DFT results

hexagonal close-packed palladium; DFT (PBEsol) (remark: doubtful); Drude plasma energy (in the basal plane) 6.799 eV; vs expt.: Pd (Fm-3m): plasma energy = 5.46 eV (Drude fit by eye to infrared optical constants)
BaYAgSTeSe (Cmc21); DFT (PBEsol); density 6.001 g/cm³; mean distance to the nearest neighbour 2.721 Å; lattice constant a 4.255 Å; lattice constant b 14.18 Å; lattice constant c 10.51 Å; mean distance from Se to its 3 nearest neighbours 2.784 Å
Tl2LiAgThO4 (Cm); DFT (PBEsol); lowest optical phonon at the zone centre (negative if imaginary) 44.21 cm⁻¹; mean electronic relative permittivity 5.883; long-wavelength refractive index (mean over directions) 2.425
Zr2Zn3Ga intermetallic (Pmm2); optB88-vdW (remark: doubtful: it includes the strain energy of another functional's geometry); energy of formation -0.39 eV/atom